{"formula": "zinc blende SiGe", "xc": "PBEsol", "mean atomic volume [Å³/atom]": 21.5}
{"formula": "Zn4CdSe5", "sg": "I-4m2", "xc": "PBE", "mean atomic volume [Å³/atom]": 24.8}
{"formula": "Mn2CdMg3O6", "sg": "Cm", "xc": "PBEsol", "mean atomic volume [Å³/atom]": 12.9}
{"formula": "rock salt magnesium sulfide", "xc": "PET-OMat-S (machine-learned potential)", "mean atomic volume [Å³/atom]": 17.8, "lab value": "volume 17.61 Å³/atom (diffraction)"}
{"formula": "NbTaNaKO6", "sg": "Pmmm", "xc": "revPBE", "mean atomic volume [Å³/atom]": 13.0}
{"formula": "1H-AlCaSi", "sg": "P-6m2", "xc": "MACE-MPA-0 (machine-learned potential)", "mean atomic volume [Å³/atom]": 22.4}
{"formula": "Ti2Rh5Cu2Al5", "sg": "P4mm", "xc": "SevenNet-0 (machine-learned potential)", "mean atomic volume [Å³/atom]": 13.8}
{"formula": "Ga3In3AsP4Sb", "sg": "Pm", "xc": "PET-OMat-S (machine-learned potential)", "mean atomic volume [Å³/atom]": 25.5}